DFT results

cubic HfO2 (space group #225) was studied in PBEsol, where its volume equals 10.7 Å³/atom. Measurements on it find a volume of 11.15 Å³/atom (diffraction). Within r2SCAN, PbSnMn3V3 (space group #187) ((1,1) superlattice) (remark: doubtful: it includes the strain energy of another functional's geometry) is found to have a formation energy of 0.20 eV/atom. Pb2CGe (space group P63mc) was studied in PBE, where its density of states within about 0.4 eV of the Fermi level equals 0.373 states/eV per atom. Within TPSS, CoMnFe2B4 (space group #6) ((2,2) superlattice) is found to have a magnetic moment of 0.55 μB/atom. Within HSE06@PBE, HfGeSi2O8 (space group #44) ((1,1) superlattice) is found to have a calculated band gap of 4.69 eV. A sheet of Bi3N4 was studied in PBE+D3(BJ), where its density of states within about 0.2 eV of the Fermi level equals 0.626 states/eV per atom. Within PBEsol, ordered LaBr1.5Cl1.5 (space group #147) ((2,2) superlattice) (remark: doubtful) is found to have a hole mass (harmonic mean over directions) of 1.169 m_e. A sheet of MoSe2 (two layers, turned 180°, Se over Se) was studied in HSE06, where its calculated band gap equals 1.99 eV. Within optB86b-vdW, a two-dimensional (2D) nanosheet of TaS2 (double layer, interlayer rotation 180°, S at the Ta top site) is found to have a work function of 6.10 eV. Within PBEsol, ordered Al0.5Ga0.5P (space group #115) ((1,1) superlattice) is found to have a bulk modulus of 87 GPa. A two-dimensional (2D) nanosheet of Ge2Sb2S5 (double layer, interlayer rotation 180°, S over a subsurface S site) was studied in r²SCAN+rVV10, where its calculated band gap equals 0.64 eV. Within PBE, AlInNAs (space group #25) is found to have a density of states within about 0.4 eV of the Fermi level of 0.261 states/eV per atom. A two-dimensional (2D) nanosheet of BP (bilayer, 180° twist, B above a hollow site) was studied in r²SCAN+rVV10, where its binding energy of the two layers equals 0.209 J/m². InYOSe (space group #25) was studied in r2SCAN (remark: doubtful: it includes the strain energy of another functional's geometry), where its formation energy equals -1.76 eV/atom. BaSrZr2O6 (space group Pmma) (2 + 2 superlattice) was studied in PBE, where its volume equals 14.8 Å³/atom. Within PBE, Ta2CN (space group #189) ((2,2) superlattice) is found to have a volume of 11.9 Å³/atom.